Simulation summary

compound & case & method & computed band gap [eV] & expt. \\
\hline
tetragonal perovskite KNbO$_3$ & applied [110]–[001] shear of +1.8% & GW (G0W0 from r2SCAN) & 3.43 & - \\
tetragonal urea (CH$_4$N$_2$O) & - & HSE06+D3 & 6.69 & optical gap 6.18 eV (optical data) \\